Q: What does EAM (force field) give for the (1 1 1) surface plane of L12 AuCu3 (8.8 Å thick film)?
A: The specific surface energy is 1.31 J/m².

Q: What does TPSS give for B1 yttrium nitride (remark: doubtful: the gap is so narrow that the bands may be crossed or inverted)?
A: The computed direct gap Eg,dir is 0.530 eV.
As measured, it has a smallest direct gap of 1.45 eV (powder, optical absorption edge).

Task: estimate the r2SCAN+rVV10 result for the (11-20) surface plane of CrFe2NiTi4 in R3m (4.2 Å thick film) (remark: doubtful).
Answer: computed Eg 0.00 eV

Q: What does PBEsol give for the (10-10) surface plane of Al2NbRu4Ti in R-3m (6.2 Å thick film)?
A: The computed Eg is 0.00 eV.

Task: estimate the r2SCAN+SOC result for neutral interstitial B in In2Mg3Zn in P-62m (36-atom supercell).
Answer: near-Fermi-level density of states (DOS, window half-width ≈ 0.4 eV) 0.367 states/eV per atom

Q: What does LDA give for C5Si7 in P3m1?
A: The near-Fermi-level density of states (DOS, window half-width ≈ 0.4 eV) is 0.178 states/eV per atom.

Q: What does WC give for the (11-20) surface plane of C2ScV in R-3m (9.2 Å thick film) (remark: doubtful: it includes the strain energy of another functional's geometry)?
A: The specific surface energy is 2.73 J/m².

Q: What does r²SCAN give for Li3BN2 (lithium boron nitride) in P4_2/mnm?
A: The lattice parameter a is 4.626 Å and the c-axis lattice parameter is 5.147 Å.
Measurements on Li3BN2 (P42/mnm) find a = 4.644, c = 5.259 Å (single crystal, 295 K, single-crystal X-ray diffraction).

Task: estimate the PBE0@PBE result for the (1 0 1) surface plane of tetragonal thallium monoselenide in I4/mcm (5.4 Å thick film).
Answer: computed direct gap Eg,dir 2.192 eV
In experiments on bulk TlSe (I4/mcm), the smallest direct gap is 1.05 eV (along c, polarised optical measurement).

Task: estimate the PBEsol result for a Ga-on-Si substitution in orthorhombic NiSiTi in Pnma (25% Ga-doped).
Answer: near-Fermi-level density of states (DOS, window half-width ≈ 0.4 eV) 0.637 states/eV per atom

Q: What does PBE give for an As-on-Se substitution (next to 1 Mo and 2 Ta) in a sheet of MoSe4Ta (1 out of 24)?
A: The WF is 5.39 eV.

Q: What does PBE give for a freestanding sheet of Se5Te3Ti2Zr2?
A: The avg. NN distance rNN is 2.633 Å, the thickness excluding van der Waals radii is 3.770 Å, the lattice parameter a is 7.463 Å, the b-axis lattice constant is 12.96 Å, the mean separation ⟨d⟩ between selenium and its 3 closest neighbors is 2.629 Å and the mean separation ⟨d⟩ between tellurium and its 3 closest neighbors is 2.873 Å.

Task: estimate the PBE0@PBE result for BrClH2Sr2 in P4mm.
Answer: computed largest Eg near the Fermi energy 5.787 eV and computed energy gap between occupied and unoccupied states 5.787 eV

Q: What does PBE give for S2SeTe2Zn5 in Imm2?
A: The CBM effective mass is 0.10 m_e.

Q: What does EAM (force field) give for Ni2AuAg in C2/m?
A: The lowest optical-branch frequency at the BZ center (negative for an imaginary mode) is 91.35 1/cm.

Task: estimate the r²SCAN result for the (1 0 0) surface plane of CNTi4 in I-4m2 (6.2 Å thick film) (remark: doubtful: it includes the strain energy of another functional's geometry).
Answer: specific surface energy 1.98 J/m²

Task: estimate the LDA (VWN) result for CoRh in R-3m.
Answer: near-Fermi-level density of states (DOS, window half-width ≈ 0.2 eV) 1.595 states/eV per atom, Fermi velocity averaged over the Fermi surface 3.435 10⁵ m/s, spin polarisation near the Fermi level -20.06 % and max. atomic spin moment ms 1.791 Bohr magnetons

Task: estimate the PBEsol result for a neutral missing Si atom (next to 5 Si, 3 Ti and 2 W) in Si4TiW in F222 (vs. pure elements, 36 atoms/cell) (remark: doubtful: it includes the strain energy of another functional's geometry).
Answer: energy of formation 1.80 eV

Task: estimate the LDA result for a neutral Zr-on-Ti antisite in ZrTiO4 in Pnc2 (24-atom cell, from the pure elements) (remark: doubtful: it includes the strain energy of another functional's geometry).
Answer: energy of formation -1.13 eV

Task: estimate the PBEsol result for the (11-20) surface plane of AlInSb2 in P3m1 (8.9 Å thick film).
Answer: ionization potential 4.92 eV

Task: estimate the PBE result for the (100) surface of CsMoFeP2 in I-4m2 (7.9 Å film).
Answer: WF 3.48 eV

Task: estimate the PBE result for the (100) surface of TiNbO4 in P-421m (4.7 Å film).
Answer: WF 4.44 eV

Q: What does PBE give for the (11-20) surface of Sc2Al in P63/mmc (4.9 Å film)?
A: The specific surface energy is 1.21 J/m².

Task: estimate the rSCAN result for Ba3CaO12Zr4 in P-42m (remark: doubtful: it includes the strain energy of another functional's geometry).
Answer: enthalpy of mixing ΔH_mix from the I4/mcm end members BaZrO3 and CaZrO3 21.40 meV per atom